Ag$_{3}$CsSe$_{2}$ (space group C2/m, No. 12) / PET-OMat-S (machine-learned potential) / volume 27.2 Å³/atom; vs observed: volume = 26.02 Å³/atom (diffraction)
Sn3Ge2Si3 (space group P3m1), neutral Si-on-Sn antisite (site 2 of 3), 32-atom cell, from the pure elements / LDA (remark: doubtful: it includes the strain energy of another functional's geometry) / defect formation energy 0.01 eV
MgCdZnSe3 (space group P3m1), neutral Mg vacancy, 54-atom cell / r2SCAN / mean outward shift of the defect site's first shell of neighbours -0.074 Å / largest shift of a host atom 0.130 Å
HfPt4Se9Te (space group P3m1), neutral Pt vacancy (site 2 of 4), 45-atom cell, from the pure elements / rVV10 / defect formation energy 2.63 eV
Hg$_{2}$Cd$_{2}$STe$_{3}$ (space group R3m, No. 160) / r2SCAN / computed band gap 0.00 eV
Fe2Te (space group P-3m1), sheet, 1 layer / HSE06+D3(BJ) / density of states within about 0.2 eV of the Fermi level 0.317 states/eV per atom / spin polarisation near the Fermi level -45.42 % / largest spin moment on one atom 3.037 μB
CsRbBrI (space group P4/mmm), Te substituting for I, 25% Te / r2SCAN / net spin moment of the cell 1 μB / largest spin moment on one atom 0.454 μB
CsSrCO3F (space group Amm2), La substituting for Sr, 1 in 4 / DD-RSH-CAM (remark: doubtful) / net spin moment of the cell 0.250 μB / largest spin moment on one atom 0.120 μB
CaKRbH$_{4}$(100) surface (space group I4mm, No. 107), 11.0 Å film / HSE12s (remark: doubtful: it includes the strain energy of another functional's geometry) / surface energy 0.28 J/m2
Sn$_{2}$Ru$_{3}$Sc(10$\bar{1}$0) surface (space group P$\bar{3}$m1, No. 164), 11.7 Å film / BEEF-vdW / computed band gap 0.00 eV
V(001) surface (space group Fd$\bar{3}$m, No. 227), 8.0 Å film / PET-MAD-S 1.6 (machine-learned potential) / surface energy 2.92 J/m2; vs observed: V (bcc, Im-3m): mean surface energy = 2.5 J/m²
Co$_{2}$VMg (space group P4/mmm, No. 123) / PET-OMat-S (machine-learned potential) / bulk modulus 127 GPa
enargite-type Cu$_{3}$SbS$_{4}$, F$_{\mathrm{S}}$ center (site 3 of 3), 1 in 16 / SevenNet-l3i5 (machine-learned potential) / substitution energy -1.93 eV
SnNbTi$_{2}$ (space group P4/mmm, No. 123), V$_{\mathrm{Nb}}^{0}$ center, 32-atom cell, from the pure elements / PET-OMAD-S (machine-learned potential) / defect formation energy 1.47 eV
LiO$_{2}$ (space group Pbca, No. 61) / PBEsol / computed band gap 0.30 eV
SrAs$_{2}$Se$_{4}$ (space group P1, No. 1) / DD-r²SCANH / computed band gap 1.75 eV